Crystal	Symmetry	System	Theory	Result	experiment
rock-salt ScBi	Fm-3m	-	r2SCAN+rVV10	mass density 7.88 g/cm3; energy above the lowest-energy combination of other phases 6 meV atom⁻¹; atomisation energy per atom 4.24 eV/atom; total density of states (TDOS) at E_F 0.16 per eV per atom	-
NiCu₂O₂	#15	-	r2SCAN+U	MFP above which phonons contribute half of κ_L at room temperature from the Boltzmann transport equation with r²SCAN+U 15.1 nm; four-phonon scattering fraction for heat-carrying modes at room temperature from the Boltzmann transport equation with r2SCAN+U 16.5 %	-
CrNb₄Si₃	#140	(111) facet	r²SCAN	γ_surf 2.4 J m-2	-
B2 IrAl	Pm-3m	-	r2SCAN, Reuss's bound at 300 K	bulk modulus (Reuss bound) at room temperature calculated with r²SCAN 242.2 GPa	-
Al₄Fe₃Mn₂	#164	-	PBEsol, Reuss's bound at 300 K	bulk modulus in the Reuss approximation at room temperature calculated with the PBEsol functional 123.7 GPa	-
Co₇Fe₉	#221	-	phonons alone in PBEsol, with the spins held in order, at 300 K	phonon-limited electron MFP at room temperature 58.6 nm; phonon-limited electrical resistivity at room temperature 2.39 μΩ cm	-
Ga₉Hf₂Y	#123	-	r²SCAN	elastic shear modulus 39 GPa; elastic modulus 103 GPa	-
ZrCeSrBaO₆	#2	-	Boltzmann equation in r2SCAN	off-diagonal fraction κ_OD/κ_L at room temperature (BTE, r2SCAN) 34.30 %; highest-to-lowest directional ratio of lattice thermal conductivity κ_l at room temperature obtained by solving the BTE with r2SCAN force constants 1.16; smallest principal value of the lattice thermal conductivity tensor at room temperature from the Boltzmann transport equation with r²SCAN 1.48 W m⁻¹ K⁻¹; mean phonon Γ/ω (r2SCAN, 300 K) 5.2 %; directionally averaged lattice thermal conductivity κ_L at room temperature from the r2SCAN phonon BTE 1.61 W m⁻¹ K⁻¹	-
C15 Fe₂Sc	-	-	r²SCAN	site magnetic moment (max.) 2.46 μ_B; saturation magnetic polarisation J_s 0.89 T; Fermi-level spin polarization magnitude 31 %; energetic preference for ferromagnetism over the lowest-lying alternative ordering 151 meV per magnetic atom	Fe2Sc (P63/mmc): saturation moment per atom 0.7733 μB (powder, 4 K, magnetometry)
Sn₂La₂O₇	#227	-	r²SCAN	largest principal value of the r2SCAN BTE lattice thermal conductivity tensor at room temperature 7.32 W m⁻¹ K⁻¹	-
Al₅Ir₂Ac	#71	-	r2SCAN+rVV10	volume per atom 19 A^3/atom	-
Ru₂Mn₂Cu₃CaO₁₂	#201	(111) facet	r²SCAN	γ_surf 1.7 J m-2	-